Computed values

RbKAgF6 (Cm) by r²SCAN => F2 release energy 1.40 eV per molecule
HoRhCuSi2 (I-4m2) by r²SCAN => density 8.14 g cm⁻³, formation energy with respect to competing phases 61 meV atom⁻¹, electronic DOS g(E_F) 0.59 per eV per atom
LuCrF5 (P4/mmm) by r²SCAN => largest site-resolved magnetic moment 2.95 μ_B, spontaneous magnetization 0.00 T, FM stabilisation energy against the most favourable competing order -16 meV per magnetic atom
ZnS (Pmn21) by HSE06 => calculated E_g (direct) 3.46 eV; vs observed: ZnS (zincblende, F-43m): band gap = 3.7 eV (300 K)
LiCoCl3 (R3c) by r2SCAN+U+rVV10 => atomic volume 19 Å³/atom
Cs4Sn3Br12 (R-3m) by HSE06 => calculated electronic band gap 1.0 eV
NaFeO2 (Fd-3m) by r2SCAN+U => largest site-resolved magnetic moment 3.61 μ_B, spontaneous magnetization 0.00 T, FM stabilisation energy against the most favourable competing order -429.4 meV per magnetic atom; vs observed: NaFeO2 (R-3m): saturation moment per atom = 1.25 μB (in a saturating field, pulsed-field magnetization to 25 T); NaFeO2 (β, Pna21): ordered moment = 4.2 μB (for Fe, 290 K)
Ti2Cu3Al (P63/mmc) by r²SCAN => largest site-resolved magnetic moment 1.09 μ_B, spontaneous magnetization 0.43 T, absolute DOS spin polarization at E_F 4 %, FM stabilisation energy against the most favourable competing order 73 meV per magnetic atom
LuY2O4F (C2/m) by HSE06 => calculated electronic band gap 5.0 eV
FeS2O6F2 (C2) by r2SCAN+U => largest site-resolved magnetic moment 3.51 μ_B, spontaneous magnetization 0.00 T, FM stabilisation energy against the most favourable competing order -1 meV per magnetic atom
NOI (Pnma) by HSE06+D3 => calculated electronic band gap 2.1 eV
Ta3ReS6 (Pm) by r²SCAN => density 8.80 g cm⁻³, formation energy with respect to competing phases 116 meV atom⁻¹, E_coh 5.91 eV/atom, electronic DOS g(E_F) 0.29 per eV per atom
Li3CuF6 (R3) by r²SCAN => calculated E_g (direct) 2.54 eV
Rb3VO(CO3)(O2)2 (Cm) by r²SCAN => density 3.45 g cm⁻³, formation energy with respect to competing phases 51 meV atom⁻¹, E_coh 4.67 eV/atom
Y2O3 (Pmma) by r²SCAN => density 5.01 g cm⁻³, E_coh 7.12 eV/atom; vs observed: Y2O3 (Ia-3): cohesive energy = 7.21 eV per atom (with the zero-point motion left in, extrapolated to 0 K, from enthalpies of formation and atomisation); Y2O3 (cubic, Ia-3): density = 5.03 g/cm³ (X-ray density)
Li5CuO3 (Imm2) by r2SCANh => calculated E_g (direct) 2.96 eV, density 3.20 g cm⁻³, formation energy with respect to competing phases 128 meV atom⁻¹
CsFeF6 (R-3) by r²SCAN => atomic volume 17 Å³/atom
NaHfON (R3m) by r2SCAN+rVV10 => magnetic moment per atom 0.0 Bohr magnetons per atom
Ni3TeO6 (Pc) by r²SCAN => atomic volume 10 Å³/atom; vs observed: Ni3TeO6 (R3): volume = 10.34 Å³/atom (diffraction)
Ti2B2C (P63/mmc) by r²SCAN => E_f -1.0 eV/atom
Pb2MgF6 (Imm2) by HSE06 => magnetic moment per atom 0.0 Bohr magnetons per atom
PdOs2O6 (P42/mnm) by GGA-PBEsol => density 9.99 g cm⁻³, electronic DOS g(E_F) 0.45 per eV per atom
Ti5Ga4 (P63/mcm) by GGA-PBE => atomic volume 16 Å³/atom; vs observed: volume = 16.21 Å³/atom (diffraction)
ZrPtGe (F-43m) by GGA-PBE => E_f -1.0 eV/atom